HSE gives Pd7Cd (space group Fm-3m) an atomic volume of 15.4 Å3/atom. r²SCAN gives MgCdZn2S4 (space group Amm2) an atomic volume of 21.7 Å3/atom. MACE-MPA-0 (machine-learned potential) predicts that ScGaAl$_2$N$_4$ (space group No. 156) (under uniaxial strain of -1% in the [0001] direction) has an atomic volume of 11.8 Å3/atom. GGA-PBEsol predicts that In$_3$AlAs$_4$ (space group No. 156) (+0.75% (0001) biaxial strain) has an atomic volume of 27.1 Å3/atom. r²SCAN gives La$_2$AuAl$_7$ (space group No. 99) (remark: doubtful: the average over energy may be far from the value at the Fermi level itself, and can even change the other way) an electronic DOS in a window of about ±0.2 eV centered on the Fermi energy of 0.359 states/eV per atom. GGA-PBEsol gives Cd$_5$SnS$_4$Se$_2$ (space group No. 164) an atomic volume of 21.1 Å3/atom. vdW-DF2 predicts that Ba2SrRuO6 (space group I4/m) (remark: not the ground state) has a magnetic moment per atom of 0.20 μ_B/atom. GGA-PBEsol predicts that Sr$_2$Ag$_2$MgO$_2$Se$_2$ (space group No. 139) has a lowest zone-center optical phonon frequency (negative if imaginary) of 50.23 cm⁻¹. PET-OMAD-S (machine-learned potential) predicts that Pb2Zn2STe2Se (space group Pm) (remark: without LO-TO splitting) has a highest-frequency Γ mode without LO–TO splitting of 268 cm⁻¹. GGA-PBEsol gives SrSnSSe (space group No. 25) a calculated energy gap of 0.26 eV. r²SCAN gives calcium silicon nitride (space group No. 122) an atomic volume of 12.0 Å3/atom. As measured, CaSiN2 (Pbca) has a volume of 12.11 Å³/atom (150 K, diffraction). GFN1-xTB (tight binding) gives WHfMo2S8 (space group P-6m2) (remark: doubtful: it relaxed to a cell whose proportions differ from the given one's by over 8%) an atomic volume of 18.4 Å3/atom. HSE predicts that HgGa$_4$Sb$_4$Te (space group No. 160) has a CBM effective mass of 0.03 m_0. HSE predicts that In$_3$BN$_2$SbP (space group No. 8) has an atomic volume of 18.5 Å3/atom. r²SCAN gives HfZr$_2$VN$_4$ (space group No. 156) an enthalpy of formation of -1.59 eV/atom. r²SCAN predicts that ZnInF$_6$ (space group No. 148) (remark: without LO-TO splitting) has a highest-frequency Γ mode without LO–TO splitting of 549 cm⁻¹. GGA-PBEsol predicts that BaSb$_2$Bi (space group No. 12) has an atomic volume of 35.0 Å3/atom. HSE predicts that WSnO$_4$ (space group No. 52) ((001) plane strained biaxially by +1.5%, remaining dimensions unchanged) (remark: doubtful: two programs disagree under PBEsol) has a calculated energy gap of 2.58 eV. Experiment gives unstrained WSnO4 (α (orthorhombic), Pnna) a band gap of 1.7 eV (indirect, approximate). DFT-LDA predicts that Rb$_3$Sc$_2$AlSb$_3$H$_3$ (space group No. 146) has an atomic volume of 27.3 Å3/atom. GGA-PBEsol predicts that KTaO3 (space group Pm-3m) (started as Pm-3m) has a cell length a of 3.990 angstrom, a density of 7.006 g/cm3, an average nearest-neighbor distance of 2.160 angstrom and a minimum nearest-neighbour distance for Ta of 1.995 angstrom. As measured, it has a = 3.98 Å (cubic) and a density of 7.022 g/cm³ (cubic perovskite, calculated from crystal structure). PBEsol on HSE06 bands+SOC gives Si$_4$C$_3$Ge (space group No. 121) a one-third of the trace of the electron mobility tensor at 300 K of 2494 cm² V⁻¹ s⁻¹, a μ$_e$ in the basal plane at 300 K of 2776 cm² V⁻¹ s⁻¹, an electron mobility along the c axis at 300 K of 1930 cm² V⁻¹ s⁻¹, a directionally averaged hole mobility at 300 K of 200.3 cm² V⁻¹ s⁻¹, an in-plane (ab) hole mobility at 300 K of 225.8 cm² V⁻¹ s⁻¹ and a hole mobility μ$_h$ along [001] at 300 K of 149.2 cm² V⁻¹ s⁻¹. GGA-PBEsol gives Pb$_4$CdS$_5$ (space group No. 87) a Debye characteristic temperature from elastic data of 221.8 K. revTPSS predicts that Li$_3$AgTe (space group No. 176) (remark: doubtful: it includes the strain energy of another functional's geometry) has an enthalpy of formation of -0.46 eV/atom. r²SCAN predicts that InAl$_2$BN$_4$ (space group No. 111) (under uniaxial strain of +3.6% in the [001] direction) has a cell length a of 4.335 angstrom, a unit-cell parameter c of 4.427 angstrom, a density of 4.704 g/cm3, an average nearest-neighbor distance of 1.788 angstrom, a shortest N–neighbor distance in the first coordination shell of 1.675 angstrom and a maximum distance from N to its first-shell neighbors of 1.675 angstrom.